First-principles data

CoGa3Sr2 [No. 194]
functional: PBE
largest spin moment on one atom: 0.790 μB

t-Se
functional: PET-MAD-S 1.6 (machine-learned potential)
volume: 31.2 Å³ per atom
experiment: volume 26.10 Å³/atom (diffraction)

SZn [No. 194]
functional: PBE
energy relative to the Cm structure: 343.8 meV/atom

wurtzite HgTe, biaxially strained by -0.75% in the (11-20) plane
functional: LDA
lattice constant a: 4.541 Å
lattice constant c: 7.425 Å
density: 8.156 g/cm³
mean distance to the nearest neighbour: 2.786 Å
shortest distance from Hg to its first shell of neighbours: 2.786 Å
longest distance from Hg to its first shell of neighbours: 2.792 Å
experiment: unstrained HgTe (F-43m): density 8.2 g/cm³ (300 K)

Na4O9P2Ti [No. 67], +2% uniaxial strain parallel to [001]
functional: PBEsol
lattice constant a: 6.992 Å
lattice constant b: 15.47 Å
lattice constant c: 7.759 Å
density: 2.736 g/cm³
mean distance to the nearest neighbour: 1.779 Å
shortest distance from P to its first shell of neighbours: 1.526 Å

H3LiPb [No. 221]
functional: PBEsol
lowest optical phonon at the zone centre (negative if imaginary): -364.0 cm⁻¹

Mn4PbSeTe4 [No. 160]
functional: PBEsol
energy of formation: 0.04 eV per atom

Co3Li4MnO8 [No. 166], -3% (0001) biaxial strain, out-of-plane dimension fixed
functional: PBE
remark: doubtful: the average over energy may be far from the value at the Fermi level itself, and can even change the other way
spin polarisation near the Fermi level: -75.59 %